Calculated properties

CuCo8NbTi2 in No. 25 / r2SCAN / lattice parameter a 4.627 Å / cell length b 4.632 Å / unit cell dimension c 6.569 Å / density 8.534 g/cm^3 / nearest-neighbor distance averaged over all atoms 2.419 Å / minimum first-shell distance around Co 2.290 Å
Cu3AuGe4 in No. 10, uniaxial strain ε = -3% along [100] / PBEsol / lattice parameter a 4.885 Å / cell length b 3.938 Å / unit cell dimension c 6.621 Å / density 8.841 g/cm^3 / nearest-neighbor distance averaged over all atoms 2.460 Å / minimum first-shell distance around Ge 2.444 Å
Ge3S4Se2 in No. 164 / rVV10 / lattice parameter a 3.551 Å / unit cell dimension c 17.73 Å / density 4.324 g/cm^3 / nearest-neighbor distance averaged over all atoms 2.505 Å
SrAl2TiO6 in R32, at 12 GPa / PBEsol / lattice parameter a 5.105 Å / unit cell dimension c 12.54 Å / density 5.022 g/cm^3 / nearest-neighbor distance averaged over all atoms 1.890 Å / average Ti-site bond length (3 nearest neighbors) 1.901 Å
WC-type niobium nitride in No. 187 / PBE / lattice parameter a 2.960 Å / unit cell dimension c 2.881 Å / density 8.119 g/cm^3 / nearest-neighbor distance averaged over all atoms 2.235 Å [experiment: a = 2.95, c = 2.772 Å (WC type, N-deficient, NbN0.80-NbN0.90); NbN (hexagonal): density = 8.43 g/cm³]
ScSbSe2Te, sheet / PBE / lattice parameter a 4.049 Å / nearest-neighbor distance averaged over all atoms 2.824 Å / z_max − z_min of the atomic positions 6.768 Å
molybdomenite (lead selenite), uniaxial strain ε = +0.5% along [100] / rev-vdW-DF2 / lattice parameter a 4.545 Å / cell length b 5.553 Å / unit cell dimension c 6.607 Å / density 6.949 g/cm^3 / nearest-neighbor distance averaged over all atoms 1.892 Å / minimum first-shell distance around Se 1.721 Å [experiment: PbSeO3 (P21/m): a = 4.544, b = 5.514, c = 6.634 Å (single crystal, single-crystal X-ray diffraction, on the paper's own axes); unstrained PbSeO3 (molybdomenite, P21/m): density = 7.07 g/cm³]
In2B3N3Sb2 in No. 8, at 5 GPa / PBE / lattice parameter a 10.52 Å / cell length b 3.508 Å / unit cell dimension c 8.740 Å / density 5.668 g/cm^3 / nearest-neighbor distance averaged over all atoms 1.740 Å / mean radius of the first coordination shell around the antimony site 2.385 Å
Pb2ZrTiO6 (PZT 50/50) in No. 38 / PBE / lattice parameter a 4.026 Å / cell length b 8.028 Å / unit cell dimension c 8.880 Å / density 7.515 g/cm^3 / nearest-neighbor distance averaged over all atoms 2.039 Å
ordered Sn0.5Si0.5C in No. 186, uniaxial strain ε = -1% along [0001] / PBE / lattice parameter a 3.346 Å / unit cell dimension c 10.94 Å / density 5.349 g/cm^3 / nearest-neighbor distance averaged over all atoms 1.960 Å / minimum first-shell distance around C 1.859 Å / d_max from C to its first coordination shell 2.199 Å
AlAg2YH8 in No. 82 / PBEsol / lattice parameter a 4.782 Å / unit cell dimension c 10.31 Å / density 4.783 g/cm^3 / nearest-neighbor distance averaged over all atoms 1.800 Å
In8Te2Se5S, sheet / PBEsol / lattice parameter a 4.058 Å / cell length b 14.00 Å / nearest-neighbor distance averaged over all atoms 2.644 Å / z_max − z_min of the atomic positions 5.688 Å / minimum first-shell distance around S 2.525 Å / d_max from S to its first coordination shell 2.551 Å
Co2Rb4O5 in No. 15 / PBE+U / lattice parameter a 7.051 Å / cell length b 17.64 Å / unit cell dimension c 7.420 Å / lattice angle β of the conventional cell 104.3 deg
La4Zr3O12 in R-3, +1% biaxial strain in the (0001) plane / PBEsol / lattice parameter a 5.863 Å / unit cell dimension c 26.13 Å / density 6.541 g/cm^3 / nearest-neighbor distance averaged over all atoms 2.150 Å / minimum first-shell distance around Zr 2.058 Å / d_max from Zr to its first coordination shell 2.171 Å
Sc2GaAlO6 in R3 / PBE / lattice parameter a 5.151 Å / unit cell dimension c 13.91 Å / density 4.405 g/cm^3 / nearest-neighbor distance averaged over all atoms 1.964 Å
LuGa3O6 in Cm, +2.4% biaxial strain in the (010) plane / PBE / lattice parameter a 13.14 Å / cell length b 3.166 Å / unit cell dimension c 6.172 Å / density 6.369 g/cm^3 / nearest-neighbor distance averaged over all atoms 1.926 Å / minimum first-shell distance around Lu 2.139 Å
Al3CuRu4Nb2 in No. 38, +1.6% equibiaxial strain in (010) / r2SCAN / lattice parameter a 3.138 Å / cell length b 4.210 Å / unit cell dimension c 22.04 Å / density 8.379 g/cm^3 / nearest-neighbor distance averaged over all atoms 2.610 Å / d_max from Ru to its first coordination shell 3.139 Å
Ir4InLiO8 in No. 216 / PBE / lattice parameter a 8.905 Å / density 9.582 g/cm^3 / nearest-neighbor distance averaged over all atoms 2.098 Å / minimum first-shell distance around Li 2.172 Å / d_max from Li to its first coordination shell 2.172 Å
Ti3ZrSr4O12 in No. 47, at 2 GPa / PBEsol / lattice parameter a 3.962 Å / cell length b 5.564 Å / unit cell dimension c 11.13 Å / density 5.258 g/cm^3 / nearest-neighbor distance averaged over all atoms 2.096 Å / minimum first-shell distance around Ti 1.918 Å
CoCO3 in R-3c, no spin / PBE / lattice parameter a 4.554 Å / unit cell dimension c 14.58 Å / density 4.525 g/cm^3 / nearest-neighbor distance averaged over all atoms 1.450 Å [experiment: CoCO3 (calcite type (cobalticalcite), R-3c): a = 4.658, c = 14.958 Å (299 K, X-ray diffraction); CoCO3 (sphaerocobaltite, R-3c): density = 4.13 g/cm³]
ReMo in No. 221, at 16 GPa / PBE / lattice parameter a 3.087 Å / density 15.92 g/cm^3 / nearest-neighbor distance averaged over all atoms 2.674 Å
AlGa2N3 in No. 8 / PBE / lattice parameter a 11.73 Å / cell length b 3.187 Å / unit cell dimension c 7.566 Å / density 5.068 g/cm^3 / nearest-neighbor distance averaged over all atoms 1.931 Å / lattice angle β of the conventional cell 105.1 deg
GaIn3TeSe3 in No. 156, uniaxial strain ε = +2% along [0001] / PBE+D3(BJ) / lattice parameter a 4.036 Å / unit cell dimension c 17.07 Å / density 5.370 g/cm^3 / nearest-neighbor distance averaged over all atoms 2.657 Å / minimum first-shell distance around Ga 2.629 Å / d_max from Ga to its first coordination shell 2.673 Å
ordered Ga0.5In0.5N in No. 123, at 3 GPa / PBE / lattice parameter a 3.186 Å / unit cell dimension c 4.496 Å / density 7.733 g/cm^3 / nearest-neighbor distance averaged over all atoms 2.248 Å / average Ga-site bond length (6 nearest neighbors) 2.251 Å